Calculated properties

Ga$_3$V$_3$N$_8$ (P$\bar{6}$), +1.6% uniaxial strain along [11-20], other dimensions held by PBEsol → mean nearest-neighbour distance 1.796 Å, shortest V nearest-neighbour distance 1.735 Å, largest V–ligand distance in the first coordination shell 1.878 Å
β-Ge3N4 (P63/m), +1% biaxial strain in the (0001) plane, other dimensions held by r2SCAN → computed direct gap E$_g$,dir 2.341 eV
Ta$_4$AlC$_3$ (P6$_3$/mmc) by MACE-MPA-0 (machine-learned potential) → ΔH$_f$ -0.6 eV per atom
Nb2Mo4IrPt (Pm), -1.6% uniaxial strain along [010] by LDA → largest Pt–ligand distance in the first coordination shell 2.816 Å, mean ε$_{trans}$ 0.420 %
Pb4SnS3Se2 (I4mm), +1% uniaxial strain along [100], other dimensions held by r2SCAN → strain-induced change in total energy 0.737 meV per atom, uniaxial stress (tension positive) 0.911 GPa
zinc-blende gallium nitride (F$\bar{4}$3m) by PET-OMat-S (machine-learned potential) → bulk modulus 165 GPa [measured: GaN (hexagonal, P63mc): bulk modulus 210 GPa (Voigt average of measured single-crystal stiffnesses)]
Sn$_3$S$_4$Se$_2$ (P3m1), +3.6% biaxial strain in the (0001) plane by PBE+D3(BJ) → cell length a 3.855 Å, length of lattice vector c 16.86 Å, crystallographic density D$_x$ 4.915 g cm⁻³, mean nearest-neighbour distance 2.657 Å, shortest S nearest-neighbour distance 2.631 Å, largest S–ligand distance in the first coordination shell 2.643 Å
ordered CrZr$_{0.5}$Ti$_{0.5}$N$_2$ (Pmm2) by LDA (remark: doubtful: it includes the strain energy of another functional's geometry) → ΔH$_f$ -1.4 eV per atom
ZnCdSb$_2$O$_7$ (Imma) by MACE-MPA-0 (machine-learned potential) (remark: without LO-TO splitting) → top zone-centre optical mode 825 1/cm
Sr$_3$Hf$_2$RuO$_9$ (P4/mmm), on the lattice of Sr3Ti2RuO9 by LDA → N(E) within ~0.4 eV of E$_F$ 0.250 states/eV per atom, largest single-site spin moment (m$_{max}$) 0.000 Bohr magnetons
ordered Sc$_{0.5}$Ga$_{0.5}$N (R$\bar{3}$m), +1% biaxial strain in the (0001) plane, other dimensions held by LAK → computed direct gap E$_g$,dir 3.595 eV
Ba$_2$BiTaO$_6$ (Pmm2) by HSE06@PBE → computed band-gap energy 3.0 eV [measured: Ba2BiTaO6 (R-3): band gap 3.2 eV (film, 40 nm, optical absorption)]